First-principles data

PBEsol+DMFT gives a Fe dopant on a Cu site in NbIr$_{2}$Cu (#139) (20% Fe-doped) a largest persistent d-electron local moment in the paramagnet of 2.124 μ_B and an instantaneous d-shell moment (maximum over sites) of 2.517 μ_B.
r2SCAN predicts that Ga substituting for Zn (next to 4 Al, 4 Hf and 4 Zn) in Hf2Zn3Al3 (Pmmm) (1 in 12) has an energy of substitution of -0.28 eV.
PBEsol gives the (10$\bar{1}$1) europium surface (#194) (11.6 Å thick layer) a specific surface energy of 0.63 J/m².
r2SCAN gives Ti$_{4}$Nb$_{4}$Mo$_{7}$Pb (#65) (intermediate defect pair) (remark: doubtful) an E$_{int}$ of the pair (< 0 for attraction) of 0.050 eV.
optB88-vdW predicts that the (001) MgHf$_{2}$O$_{5}$ surface (#63) (15.5 Å thick layer) has an electron affinity (EA) of 1.65 eV.
LDA predicts that AgTeI (#12) (remark: doubtful) has a CBM effective mass of 0.20 m_e.
TM predicts that a (100) film of Ta$_{3}$WMo$_{2}$ (~9 Å thick, indexed on the ordered crystal's axes, outermost Mo replaced by Ru) has a work function of 4.67 eV.
HISS gives Rb$_{2}$NaMnF$_{6}$ (#139) a magnetic moment of 0.40 μB/atom.
HSE06 gives YTlGeBr6 (P312) an a of 7.279 angstrom and a c-axis lattice parameter of 7.336 angstrom.
r2SCAN gives U2N2Te (I4/mmm) (remark: doubtful: it includes the strain energy of another functional's geometry) an E$_{form}$ of -1.70 eV/atom.
r2SCAN+rVV10 predicts that an Au dopant on a Sn site in ilmenite-type calcium tin oxide (25% Au-doped) has a net spin magnetisation per cell of 1 μ_B and a largest single-site spin moment (m$_{max}$) of 0.355 μ_B.
SG4 gives the (010) Cd$_{2}$ZnS$_{2}$Te surface (#44) (4.2 Å thick layer) an electron affinity (EA) of 3.45 eV.
LDA predicts that Sn$_{5}$Ge$_{4}$Si$_{3}$ (#8) has a near-Fermi-level density of states (DOS, window half-width ≈ 0.4 eV) of 0.181 states/eV per atom.
LDA predicts that the (110) HfFeRhAl surface (#216) (10.8 Å thick layer) (remark: doubtful: it includes the strain energy of another functional's geometry) has a specific surface energy of 2.72 J/m².
mBEEF gives an In dopant on a Pb site in SrPb$_{2}$Te$_{3}$ (#12) (substitution level 1/10) (remark: doubtful: it includes the strain energy of another functional's geometry) an energy of substitution of 0.69 eV.
PBEsol predicts that a neutral native Ga interstitial in EuGa$_{4}$ (#139) (25 atoms/cell) (remark: doubtful: the result may have an error that comes from the set-up or the analysis) has a maximum host-atom displacement of 2.252 angstrom.
PBEsol gives a Ni dopant on an Ir site in A15 V$_{3}$Ir (substitution level 1/8) an energy of substitution of 1.43 eV.
HSEsol predicts that Hf$_{3}$Zn$_{2}$In (#123) has a near-Fermi-level density of states (DOS, window half-width ≈ 0.2 eV) of 0.610 states/eV per atom.
HSE06 gives Al3GaC3 (Pm) a median photon energy of the optical transitions of 6.652 eV.
HSE06 predicts that the (110) orthorhombic palladium monosilicide surface (5.8 Å thick layer) has a near-Fermi-level density of states (DOS, window half-width ≈ 0.2 eV) of 0.320 states/eV per atom.
r2SCAN+D3(BJ) gives a sheet of titanium ditelluride (#186) (4L) (remark: doubtful: the result may have an error that comes from the set-up or the analysis) a work function of 4.98 eV. In experiments on TiTe2 (1T-CdI2 type, P-3m1), the work function is 5.5 eV ((001) face, very-low-energy electron diffraction).
r2SCAN gives a Ca dopant on an Y site (next to 3 As and 3 Bi) in Y$_{6}$As$_{2}$SbBi$_{3}$ (#2) (substitution level 1/18) a near-Fermi-level density of states (DOS, window half-width ≈ 0.4 eV) of 0.165 states/eV per atom.
PBEsol predicts that a Pb dopant on a Bi site in LuBi$_{2}$O$_{4}$At (#123) (substitution level 1/8) has a computed largest eigenvalue gap in the neighborhood of the Fermi level of 0.925 eV and a computed occupied-unoccupied gap of 0.000 eV.
PBEsol gives the (10$\bar{1}$0) SrCaGe surface (#189) (6.9 Å thick layer) a specific surface energy of 0.74 J/m².
PET-OMat-S (machine-learned potential) predicts that Zr$_{6}$FeCo$_{5}$ (#65) has a volume per atom of 16.2 Å^3/atom.
r2SCAN+D3(BJ) gives As substituting for Se (site 3 of 4) in Hf3TiSe8 (P2/m) (6.25% As) a near-Fermi-level density of states (DOS, window half-width ≈ 0.4 eV) of 0.199 states/eV per atom.
r2SCAN gives a Pd dopant on an Ir site (site 1 of 2) in BaIr (#194) (substitution level 1/16) an energy of substitution of -0.54 eV.
PBEsol predicts that a (11-20) film of BaAuGe (~9 Å thick, indexed on the ordered crystal's axes, outermost Ba replaced by La) has a mean nearest-neighbour distance of 2.752 angstrom, a z$_{max}$ − z$_{min}$ of the atomic positions of 6.667 angstrom and a minimum distance d$_{min}$ from a substitution site to any atom in the rest of the slab of 3.160 angstrom.
optB88-vdW gives a S dopant on an O site in SrAgO$_{2}$ (#123) (substitution level 1/16) a near-Fermi-level density of states (DOS, window half-width ≈ 0.4 eV) of 0.184 states/eV per atom.
r2SCAN gives the (100) Nb$_{2}$Rh surface (#140) (6.2 Å thick layer) a specific surface energy of 2.52 J/m².
PBEsol gives the (001) surface of In2Al (C2/c) (6.7 Å film) a work function of 4.10 eV.
WC gives Mg2Au3Ag2Hg2 (Cm) a computed band gap of 0.00 eV.